crystal  space group  system  method  result  experiment
Cs2NaSbCl6 double perovskite  -  -  HSEsol  calculated band gap 3.8 eV  -
Mn3NiZnAl  No. 156  -  r2SCAN meta-GGA  net spin moment 2.0 μB per atom  -
SrBeO2  No. 15  no spin  r2SCAN meta-GGA  E_f -3.0 eV per atom  -
beta-Fe2O(PO4)  -  -  r²SCANh  volumetric mass density 4.16 g cm⁻³  Fe2O(PO4) (Pnma): density 4.18 g/cm³ (single crystal, direct density measurement)
LuIr2B2  No. 139  -  r2SCAN meta-GGA  E_f -0.8 eV per atom  -
LaGaSb2  C2221  -  r2SCAN meta-GGA  calculated band gap 0.0 eV  -
RbCrH2O  No. 5  -  r2SCAN meta-GGA  volumetric mass density 3.67 g cm⁻³; decomposition energy (negative if stable) 92 meV per atom; crystal binding energy relative to isolated atoms 3.26 eV per atom  -
AuOCl  R-3  -  DFT (PBE)  volumetric mass density 6.76 g cm⁻³; decomposition energy (negative if stable) -24 meV per atom; crystal binding energy relative to isolated atoms 2.74 eV per atom  -
kesterite Cu2ZnGeS4  No. 82  -  HSE06 hybrid DFT  calculated band gap 2.0 eV  band gap 2.25 eV (single crystal, spectroscopic ellipsometry at room temperature)
KAgFe2O4  No. 164  -  r²SCAN+U  atomic volume 13 Å3/atom  -
wurtzite-stannite Cu2ZnSiSe4  -  -  HSE06 hybrid DFT  calculated min. direct gap 1.73 eV  smallest direct gap 2.35 eV (wurtz-stannite, 300 K)
4H-SrMnO3  P63/mmc  double counting: following, kelvin: 600  PBEsol+DMFT at 600 K  percentage of magnetic-ion-derived states at the poorer edge of the DMFT gap Eg, reported as 0 if Eg is zero or set by a wide band 61 %  -